{"compound": "zinc-blende ZnSe", "space_group": "F-43m", "system": "-0.8% uniaxial strain along [001]", "method": "DFT-PBE", "theoretical direct band gap [eV]": 1.353, "expt.": "unstrained ZnSe (F-43m): band gap 2.7 eV (bulk)"}
{"compound": "InAl2As3", "space_group": "P3m1", "method": "DFT-PBEsol", "theoretical direct band gap [eV]": 0.789}
{"compound": "B1 magnesium sulfide", "system": "under +1.5% shear between [110] and [001]", "method": "GW (G0W0@PBE)", "theoretical energy gap [eV]": 4.12}
{"compound": "cubic zinc sulphide", "system": "at a pressure of 2.5 GPa", "method": "DFT-PBEsol", "B_0 [GPa]": 91, "expt.": "ZnS (sphalerite, F-43m) at ambient pressure: bulk modulus 77.1 GPa (298 K, adiabatic, from single-crystal constants)"}
{"compound": "cubic lanthanum dihydride", "method": "DFT-PBE", "theoretical energy gap [eV]": 0.00, "expt.": "band gap 0 eV (a metal, no gap)"}
{"compound": "ZrTiN2", "space_group": "P4/nmm", "system": "2 + 2 superlattice", "method": "DFT-PBEsol", "average DOS within approximately ±0.4 eV of the Fermi level [states/eV per atom]": 0.382}
{"compound": "C15 ZrV2", "space_group": "Fd-3m", "method": "PET-OMAD-S (machine-learned potential)", "remark": "without LO-TO splitting", "top zone-centre optical mode [1/cm]": 278}
{"compound": "A15 Nb3Ga", "space_group": "Pm-3n, No. 223", "system": "fixed Nb3Sn cell", "method": "DFT-PBE", "average DOS within approximately ±0.2 eV of the Fermi level [states/eV per atom]": 1.663}
{"compound": "Ca2 I1 P1", "space_group": "R-3m, No. 166", "method": "DFT-PBEsol", "remark": "without LO-TO splitting", "top zone-centre optical mode [1/cm]": 255}
{"compound": "Ru1 Si1 V1", "space_group": "F-43m, No. 216", "method": "DFT (LDA)", "average DOS within approximately ±0.2 eV of the Fermi level [states/eV per atom]": 1.527, "Fermi velocity averaged over the Fermi surface [10⁵ m/s]": 2.361, "Hill-averaged shear modulus G_H [GPa]": 40.12, "VRH Young's modulus [GPa]": 113.1, "C11 [GPa]": 248.8, "C12 [GPa]": 187.9}
{"compound": "N4 Nb1 Ti2 Zr1", "space_group": "P4mm, No. 99", "method": "MACE-MPA-0 (machine-learned potential)", "heat of formation [eV per atom]": -1.54}
{"compound": "Co1 Si1 V1", "space_group": "F-43m, No. 216", "method": "DFT-r2SCAN", "heat of formation [eV per atom]": -0.54}